DFT results

Task: estimate the HSE06 result for CaAg₂In (Fm-3m, No. 225) (P = 3 GPa).
Answer: density of states within about 0.2 eV of the Fermi level 0.364 states/eV per atom and mean Fermi velocity 9.335 10⁵ m/s

Q: What does LDA give for MgCdZn₃Te₅ (Imm2, No. 44)?
A: The volume is 29.3 Å³ per atom.

Q: What does r2SCAN give for MgZnCuInS₄ (I-4, No. 82) (+6.75% [001]/[110] shear strain) (remark: doubtful)?
A: The static dielectric constant is 8.8.

Task: estimate the SevenNet-l3i5 (machine-learned potential) result for AgBS2 (I-42d).
Answer: lowest optical phonon at the zone centre (negative if imaginary) 41.34 cm⁻¹

Task: estimate the rVV10 result for Mo₂O₂I₇Br (P1, No. 1) (remark: without LO-TO splitting).
Answer: highest zone-center phonon frequency 729 cm⁻¹

Task: estimate the PBEsol result for Rh2CoAl3 (P4/mmm).
Answer: bulk modulus 205 GPa

Task: estimate the PBEsol on HSE06 bands with spin–orbit coupling result for 2H-silver aluminate.
Answer: electron mobility at 300 K (mean over directions) 99.56 cm²/(V s), electron mobility at 300 K (in the basal plane) 59.65 cm²/(V s) and electron mobility at 300 K (along c) 179.4 cm²/(V s)

Task: estimate the SevenNet-l3i5+D3(BJ) (machine-learned potential) result for Hg₃GeO₄ (P1, No. 1).
Answer: formation energy -0.78 eV per atom

Task: estimate the r2SCAN result for Cr5Al4Si (P4/mmm).
Answer: density of states within about 0.2 eV of the Fermi level 0.384 states/eV per atom, spin polarisation near the Fermi level -63.09 %, shear modulus (Hill average) 65.04 GPa, Young's modulus (Hill average) 168.9 GPa, elastic constant C11 197.3 GPa and elastic constant C12 116.6 GPa

Q: What does PET-OMAD-S (machine-learned potential) give for cesium zirconium chloride (P-3m1, No. 164) (under uniaxial strain of +1% in the [1-100] direction)?
A: The energy relative to the unstrained cell is 0.223 meV/atom and the uniaxial stress, positive in tension is 0.235 GPa.

Task: estimate the PBEsol result for AuNi2Sn (P4/mmm).
Answer: lowest optical phonon at the zone centre (negative if imaginary) 63.52 cm⁻¹

Q: What does PBEsol give for CdZnSSe (Pmm2, No. 25) (biaxial ε_∥ = +2.4%, (001) plane)?
A: The energy relative to the unstrained cell is 4.639 meV/atom and the mean in-plane stress, positive in tension is 1.385 GPa.

Task: estimate the HISS result for MgCdZn2S4 (P-42m) (on the lattice of MgCdZn2Se4).
Answer: calculated band gap 3.08 eV

Task: estimate the r2SCAN result for BaCd₂O₃ (Immm, No. 71).
Answer: volume 16.0 Å³ per atom

Q: What does r2SCAN give for GaAl₂PAs₂ (I-4m2, No. 119) (under uniaxial strain of +1% in the [001] direction) (remark: without LO-TO splitting)?
A: The highest zone-center phonon frequency is 423 cm⁻¹.

Q: What does HSE06 give for Ir₂Rh₃Al₅ (P4/mmm, No. 123) (remark: doubtful: it includes the strain energy of another functional's geometry)?
A: The formation energy is -1.29 eV per atom.

Q: What does r²SCAN+rVV10 give for Mn₃MoS₈ (R-3m, No. 166)?
A: The density is 3.759 g/cm³, the mean distance to the nearest neighbour is 2.362 Å, the lattice constant a is 6.793 Å, the lattice constant c is 17.15 Å, the mean distance from Mn to its 6 nearest neighbours is 2.357 Å and the mean distance from Mo to its 6 nearest neighbours is 2.420 Å.

Task: estimate the r2SCAN result for LaYS₂ (P4/mmm, No. 123).
Answer: resistivity at 300 K 25.9 μΩ cm

Task: estimate the PBEsol result for lithium iodate (P6₃, No. 173) (P = 2.5 GPa).
Answer: volume 12.1 Å³ per atom
When LiIO3 (P63) at ambient pressure is measured, the volume is 13.44 Å³/atom (diffraction).

Task: estimate the PET-OMAD-S (machine-learned potential) result for W₃Nb (Cmcm, No. 63).
Answer: shear modulus (Hill average) 97.42 GPa, Young's modulus (Hill average) 259.5 GPa, Poisson's ratio (Hill average) 0.332, longitudinal speed of sound in a polycrystal 4.825 km/s, transverse speed of sound in a polycrystal 2.421 km/s and elastic Debye temperature 320.2 K

Task: estimate the r2SCAN result for CaGe (Cmcm) (+3% biaxial strain in the (001) plane).
Answer: longest distance from Ge to its first shell of neighbours 2.587 Å and strain normal to the (001) plane -1.374 %

Task: estimate the HSE06 result for LaZn2Al2 (P4/mmm).
Answer: calculated band gap 0.00 eV

Q: What does PET-MAD-S 1.6 (machine-learned potential) give for BaCuYSe₃ (P2₁/m, No. 11)?
A: The volume is 27.2 Å³ per atom.

Task: estimate the PBEsol result for Al7P2As3Sb2 (R3m).
Answer: volume 23.8 Å³ per atom